Simulation summary

Within r2SCAN+D4, HfSe2 in R-3m is found to have a V/N of 28 A^3/atom. Within hybrid DFT (HSE06), Hg2Ge2O5 in C2 is found to have a V/N of 20 A^3/atom. Ga3Po2Br5 in P1 was studied in r2SCAN+rVV10, where its V/N equals 33 A^3/atom. Li4FeSb2 in P4122 was studied in DFT (r2SCAN), where its V/N equals 19 A^3/atom. In the lab, Li3AuS2 (Ibam) shows a volume of 17.04 Å³/atom (153 K, diffraction). Li3AuS2 in Ibam was studied in r2SCAN+rVV10, where its V/N equals 17 A^3/atom. SrPtGe in P213 was studied in DFT (r2SCAN), where its V/N equals 24 A^3/atom. As measured, Al (Fm-3m) has a volume of 16.41 Å³/atom (diffraction). body-centered cubic Al was studied in DFT (r2SCAN), where its V/N equals 16 A^3/atom. Within DFT (r2SCAN), YPaAl2C3 in Pmn21 is found to have a V/N of 14 A^3/atom. PtZnGe in P4/nmm was studied in DFT (r2SCAN), where its V/N equals 18 A^3/atom. Within DFT (r2SCAN), SrReCdH7 in Imm2 is found to have a V/N of 11 A^3/atom. Within DFT (r2SCAN), Ru2Al2Si in P-3m1 is found to have a V/N of 15 A^3/atom. Within DFT (r2SCAN), HfGeSi in Cmcm is found to have a V/N of 17 A^3/atom. In the lab, NbSiAs (P4/nmm) shows a volume of 16.04 Å³/atom (diffraction). NbSiAs in P4/nmm was studied in DFT (r2SCAN), where its V/N equals 16 A^3/atom. Within DFT (r2SCAN), Ra2Rh5B4 in Fmmm is found to have a V/N of 16 A^3/atom. NaNbN2 in R-3m was studied in r2SCANh, where its V/N equals 12 A^3/atom. Within DFT (r2SCAN), NaGa2 in P6/mmm is found to have a V/N of 20 A^3/atom. Pt4In4Al in R-3m was studied in DFT (r2SCAN), where its V/N equals 18 A^3/atom. Within r2SCANh, In3AsSe3 in Pmm2 is found to have a V/N of 30 A^3/atom. Within DFT (r2SCAN), RhIr8Pt in P4/m is found to have a V/N of 14 A^3/atom. Within DFT (r2SCAN), TcRhSi2 in Fm-3m is found to have a V/N of 13 A^3/atom. Within r2SCAN+rVV10, K2NaAlH6 in Fm-3m is found to have a V/N of 13 A^3/atom. Experimentally, PrNiO3 (Pnma) has a volume of 11.11 Å³/atom (diffraction). PrNiO3 in R-3c was studied in DFT (r2SCAN), where its V/N equals 11 A^3/atom. LiIr2Sb in Fm-3m was studied in DFT (r2SCAN), where its V/N equals 15 A^3/atom. Within DFT (r2SCAN), TaB2PO8 in R3 is found to have a V/N of 16 A^3/atom.